Computed values

HSE06+D3 run on monoclinic SnZnS2 (Cm, No. 8) finished: average volume per atom = 22.9 Å^3/atom
DFT-PBEsol run on cuprite (Cu2O) finished: average volume per atom = 12.5 Å^3/atom [lab value: volume = 12.97 Å³/atom (diffraction)]